First-principles data

| formula | space group | system | functional | remark | result | measured |
|---|---|---|---|---|---|---|
| YZnPO | P4/nmm | - | DFT (PBEsol) | - | energy of formation -1.90 eV per atom | - |
| Cu4Zr2Se5S | Cm | - | PET-OMAD-S+D3(BJ) (machine-learned potential) | - | bulk modulus 67 GPa | - |
| Fe7Pd | R-3m, No. 166 | - | DFT (PBEsol) | - | net moment 2.27 μB per atom | - |
| YAgS2 | P-421m, No. 113 | - | DFT (PBEsol) | - | bulk modulus 71 GPa | - |
| Rb2LaScS4 | P-3m1, No. 164 | on the lattice of Rb2YScS4 | HSE06 hybrid DFT | - | calculated smallest direct gap 3.232 eV | - |
| Ga2LuAlS6 | R3 | - | HSE06 hybrid DFT | - | calculated band gap 2.08 eV | - |
| Ag6AsPS8 | Pm, No. 6 | -2.4% uniaxial strain along [100] | DFT (PBEsol) | - | calculated smallest direct gap 0.665 eV | - |
| LaCo2B2 | I4/mmm | at 3 GPa | DFT (PBEsol) | - | resistivity at 300 K 19.1 μΩ cm | LaCo2B2 (I4/mmm) at ambient pressure: resistivity = 70 μΩ cm (polycrystal, 300 K, DC four-probe) |
| AgCuHgSnS4 | I-4 | +0.5% biaxial strain in the (100) plane | MACE-MPA-0 (machine-learned potential) | without LO-TO splitting | top optical phonon 302 cm⁻¹ | - |
| La3Au3Bi2SbH3 | R3, No. 146 | - | DFT (PBEsol) | - | lowest optical phonon at the zone centre (negative if imaginary) 40.47 cm⁻¹ | - |
| Sn2Si3C3 | Pm, No. 6 | - | r2SCAN meta-GGA | - | density of states within about 0.2 eV of the Fermi level 0.175 states/eV per atom | - |
| Li6PO5I | F-43m, No. 216 | - | SOGGA | - | Poisson's ratio (Hill average) 0.252; longitudinal speed of sound in a polycrystal 5.917 km/s; transverse speed of sound in a polycrystal 3.409 km/s; elastic Debye temperature 502.4 K | - |
| B19 WIr | Pmma, No. 51 | -2.25% biaxial strain in the (010) plane | SevenNet-0 (machine-learned potential) | without LO-TO splitting | top optical phonon 170 cm⁻¹ | - |
| LaCoPoO6 | P312, No. 149 | +4.5% biaxial strain in the (0001) plane | DFT (PBEsol) | - | energy relative to the unstrained cell 38.75 meV/atom; mean in-plane stress, positive in tension 9.956 GPa | - |
| Hf4NbVC6 | C2/m, No. 12 | - | DFT (PBEsol) | - | volume 11.4 Å³ per atom | - |
| Mg4GeSe5 | I4/m, No. 87 | +1.5% biaxial strain in the (001) plane | MACE-MPA-0 (machine-learned potential) | - | volume 21.9 Å³ per atom | - |
| 1T-palladium diselenide | - | at 2 GPa | rVV10 | - | lowest optical phonon at the zone centre (negative if imaginary) 101.2 cm⁻¹ | - |
| V5Ge | Cmmm | - | HSE06 hybrid DFT | - | density of states within about 0.2 eV of the Fermi level 0.511 states/eV per atom | - |
| WRuAl2 | I4/mmm, No. 139 | on the lattice of WRuNi2 | WC | - | density of states within about 0.2 eV of the Fermi level 0.588 states/eV per atom; mean Fermi velocity 6.177 10⁵ m/s | - |
| Ba2CrO4 | I4/mmm, No. 139 | - | DFT-LDA | - | calculated band gap 0.00 eV | - |
| trimanganese silicide | Pm-3n, No. 223 | on the lattice of Mo3Si | DFT-LDA | - | calculated band gap 0.00 eV | unstrained Mn3Si (Fm-3m): band gap = 0 eV (a metal, no gap) |
| ordered Ga0.75Al0.25Sb | Amm2, No. 38 | +2.4% uniaxial strain along [001], other dimensions held | SOGGA | - | energy relative to the unstrained cell 3.948 meV/atom; uniaxial stress, positive in tension 1.939 GPa | - |
| Ti3Co2Ir3 | P-62m, No. 189 | -1.2% uniaxial strain along [0001] | r2SCAN meta-GGA | - | lattice constant a 6.609 Å; lattice constant c 2.872 Å; density 12.81 g/cm³; mean distance to the nearest neighbour 2.507 Å; shortest distance from Ir to its first shell of neighbours 2.581 Å; longest distance from Ir to its first shell of neighbours 2.872 Å | - |
| PbSnO3 | R-3 | at 3 GPa | MS0 | - | volume 15.6 Å³ per atom | PbSnO3 (Fd-3m) at ambient pressure: volume = 15.39 Å³/atom (diffraction) |
| Ga3AlN2P2 | P3m1, No. 156 | - | DFT-LDA | - | density of states within about 0.2 eV of the Fermi level 0.092 states/eV per atom | - |
| LaSc5N6 | P-3m1, No. 164 | - | r2SCAN meta-GGA | - | density of states within about 0.4 eV of the Fermi level 0.047 states/eV per atom | - |
| Sn5CdS6 | C2/m, No. 12 | - | PET-OMAD-S (machine-learned potential) | - | bulk modulus 59 GPa | - |
| InAl3AsSb3 | R3m, No. 160 | - | DFT (PBEsol) | - | lowest optical phonon at the zone centre (negative if imaginary) 31.89 cm⁻¹ | - |
| MgAg2TiSe4 | I-4, No. 82 | - | DFT-LDA | - | mean electronic relative permittivity 9.020; long-wavelength refractive index (mean over directions) 3.003 | - |
| Hf3Si2 | P4/mbm, No. 127 | +1% biaxial strain in the (001) plane | HSE12s+SOC | - | calculated band gap 0.00 eV | - |
| KIrS2 | R3m, No. 160 | -1.5% uniaxial strain along [0001] | PBEsol+SOC | - | energy relative to the unstrained cell 1.170 meV/atom; uniaxial stress, positive in tension -1.275 GPa | - |
| Zn3CdSSe2Te | P1, No. 1 | +1.6% uniaxial strain along [001] | r2SCAN+SOC | - | calculated band gap 1.34 eV | - |